MACE-MPA-0 (machine-learned potential) run on tetragonal UGeS (I4/mmm, #139) finished: C44 = 64.09 GPa, Hill-averaged Poisson ratio = 0.204, speed of sound (longitudinal, polycrystalline) = 4.269 km s⁻¹, transverse elastic wave velocity in the polycrystal = 2.604 km s⁻¹, Debye temperature ΘD from the average sound velocity = 316.6 K
MACE-MPA-0 (machine-learned potential) run on rhombohedral CsCdAs3O6 (R3, #146) finished: volume per atom = 22 A^3/atom
PET-OMat-S (machine-learned potential) run on NbMoF6 (P4/mmm) (remark: without LO-TO splitting) finished: ω_max(Γ) = 542 cm^-1
PET-OMat-S (machine-learned potential) run on monoclinic AgPd3Au2Sn8 (Pm, #6) finished: ΔHf = -0.3 eV/atom
DD-r²SCANH run on triclinic C2H6N10O2 (P-1, #2), at 3 gigapascals finished: calculated bandgap = 5.8 eV
DFT-HSE06 run on cubic Sc3BiN (Pm-3m, #221) finished: incompressibility = 109 GPa
PET-OMAD-S (machine-learned potential) run on Ta2WMoN4 (P3m1) finished: volume per atom = 10 A^3/atom
rVV10 run on triclinic C8H5ClN4 (P-1, #2) finished: volume per atom = 11 A^3/atom; vs lab value: volume 11.48 Å³/atom (187 K, diffraction)
rVV10 run on Ca6SO2Br6 (P-31m), on the lattice of Ca6SO2Cl6 finished: incompressibility = 58 GPa
DFT-HSE06 run on vacancy-ordered double perovskite Rb2SeBr6, at 8 gigapascals finished: calculated bandgap = 1.9 eV
DFT (LDA) run on hexagonal NiCo6Ge (P-6m2, #187) finished: magnetic moment per atom = 1.1 μB per atom
DFT-r2SCAN run on cubic Cs2LiRhF6 (Fm-3m, #225) finished: calculated smallest direct gap = 2.408 eV
r²SCANh run on orthorhombic C10H4F2O2S (Pnma, #62) finished: calculated smallest direct gap = 4.538 eV
SCAN run on trigonal TaW2S2Se4 (P3m1, #156) finished: calculated bandgap = 0.0 eV
GW (G₀W₀@r²SCAN) run on orthorhombic ordered In0.4Ga0.6As (Imm2, #44) finished: calculated bandgap = 0.9 eV; vs lab value: In0.4Ga0.6As (alloy, F-43m): band gap 0.9 eV (polycrystal, direct, n-type, extrapolated to 0 K, optical absorption)
MACE-MPA-0 (machine-learned potential) run on tetragonal ordered Nb0.125Ta0.875 (P4/mmm, #123) finished: lowest zone-centre optic mode frequency (negative when imaginary) = 79.93 cm^-1